Simulation summary

CoAl2 (Fm-3m)
functional: GGA-PBEsol
density of states within about 0.2 eV of the Fermi level: 0.624 states/eV per atom
mean Fermi velocity: 5.679 10⁵ m/s
shear modulus (Hill average): 52.80 GPa
Young's modulus (Hill average): 138.9 GPa
elastic constant C11: 203.6 GPa
elastic constant C12: 85.79 GPa

SrCaAuSb (F-43m), +1.5% uniaxial strain along [100], other dimensions held
functional: GGA-PBEsol
remark: without LO-TO splitting
highest zone-center phonon frequency: 151 cm-1

2H delafossite AgAlO2, ε_biax = -1% in the (0001) plane
functional: r2SCAN meta-GGA
calculated band gap: 1.89 eV
experiment: unstrained AgAlO2 (Pna21): band gap 2.95 eV (powder)

Sc2HfRu3Si3 (Amm2)
functional: LAK
density of states within about 0.2 eV of the Fermi level: 0.324 states/eV per atom